As measured, GeS (Pnma) has a volume of 20.54 Å³/atom (diffraction). According to rSCAN, rock-salt germanium monosulfide has a cell volume per atom of 19.5 Å³ per atom. Experiment gives Hf0.5Ti0.5O2 (orthorhombic, Pbcn) an optical gap of 3.42 eV (nanostructure, nanocrystalline sputtered film, allowed indirect transition, optical transmission). According to PBEsol, tetragonal ordered Hf0.5Ti0.5O2 [P-4m2] (at 3 GPa) has a computed bandgap of 2.41 eV. At the LDA level, a sheet of ZrTe2 (zirconium ditelluride) shows an electronic density of states near the Fermi level (within about 0.2 eV) of 0.345 states/eV per atom. At the rSCAN level, cubic NiSi2 (nickel disilicide) [Fm-3m] shows an electronic density of states near the Fermi level (within about 0.2 eV) of 0.271 states/eV per atom and an average vF of 7.239 10⁵ m/s. At the LDA level, a sheet of HfZrN2Br2 (+3% uniaxial strain in its plane, at right angles to a shortest lattice vector) shows a reciprocal of the direction-averaged inverse hole effective mass of 1.263 m_0, a strain energy of 6.992 meV per atom and a uniaxial stress (tension positive) of 4.196 N/m. At the PET-OMat-S (machine-learned potential) level, ZrTiSi4 [F222] (+2.4% uniaxial strain along [100]) shows a cell volume per atom of 15.8 Å³ per atom. According to rev-vdW-DF2, anatase hafnia [I41/amd] has a softest optical mode frequency at q = 0 (negative if unstable) of 115.4 cm-1. Measurements on unstrained ScNbO4 (monoclinic wolframite-type, P2/c) find a band gap of 4.8 eV (powder, UV-vis diffuse reflectance). According to GW (G0W0 from PBE), tetragonal ScNbO4 (scandium niobate) [P-4m2] (at the lattice parameters of YNbO4) has a computed Eg (direct) of 3.104 eV.